First-principles data

Within vdW-DF2, RbKPdBr4 [Pmmm] (remark: without LO-TO splitting) is found to have a highest optical phonon frequency at Γ of 213 cm^-1.
digallium pentatelluride [I4/m] (uniaxially strained by +1.5% along [100]) was studied in LDA, where its lowest zone-center optical phonon frequency (negative if imaginary) equals 62.25 cm^-1.
Within r²SCAN, CsLiTeCl₆ [P312] (at a pressure of 6 GPa) (remark: doubtful: two programs disagree under PBEsol) is found to have a ne − no of -0.031.
Within TM, MgTlBi [F-43m] (remark: doubtful) is found to have a harmonic average of the effective mass of holes over crystal directions of 0.110 mₑ.
TeAsBr [P3m1] was studied in rVV10, where its harmonic average of the effective mass of holes over crystal directions equals 0.500 mₑ, its Hill shear modulus equals 17.62 GPa, its Hill Young's modulus EH equals 44.60 GPa, its C11 equals 70.57 GPa and its C12 equals 19.29 GPa.
Within PBEsol, Cd₃TeS₂ [C2] is found to have an average distance from Te to its 4 nearest neighbors of 2.853 Å and an average distance from S to its 4 nearest neighbors of 2.568 Å.
AlB₂N₃ [Cmc2₁] (under biaxial strain of +1% in the (001) plane) was studied in PET-OMat-S (machine-learned potential), where its average volume per atom equals 7 Å^3/atom.
the potassium silver thorium sulfide K₂Ag₂ThS₄ [C2/m] was studied in r²SCAN, where its lowest zone-center optical phonon frequency (negative if imaginary) equals 56.97 cm^-1.
the Sc-Hf-Al compound Sc₃HfAl₈ [P3m1] was studied in PBEsol (remark: without LO-TO splitting), where its highest optical phonon frequency at Γ equals 478 cm^-1.
Fe2IrAu [C2/m] was studied in HSE06, where its density of states within about 0.4 eV of the Fermi energy equals 0.371 states/eV per atom and its degree of spin polarisation around EF equals -54.82 %.
the scandium ruthenium germanide ScRuGe [P6̄2m] was studied in PBEsol, where its density of states within about 0.2 eV of the Fermi energy equals 0.331 states/eV per atom.
Within r²SCAN, the potassium mercury tin selenide K₂HgSnSe₄ [I4̄2m] (under biaxial strain of -3% in the (001) plane) is found to have an average volume per atom of 28 Å^3/atom. When unstrained K2HgSnSe4 (I-42m) is measured, the volume is 28.27 Å³/atom (diffraction).
Within LDA, the strontium palladium fluoride SrPdF₆ [Fm3̄m] is found to have a computed direct band gap of 2.147 eV.
Within r²SCAN+D3(BJ)-ATM, chalcostibite copper antimony disulfide [Pnma] (under biaxial strain of -0.8% in the (001) plane) is found to have an average volume per atom of 20 Å^3/atom. Measurements on unstrained CuSbS2 (Pnma) find a volume of 20.69 Å³/atom (diffraction).
Within HSE06, Zr₂SbS [R3m] is found to have a density of states within about 0.2 eV of the Fermi energy of 0.472 states/eV per atom and an average band velocity magnitude at EF of 5.706 10⁵ m/s.
ordered LiIn₀.₅Ga₀.₅Se₂ [I4̄] was studied in MACE-MPA-0 (machine-learned potential), where its bulk modulus K equals 31 GPa.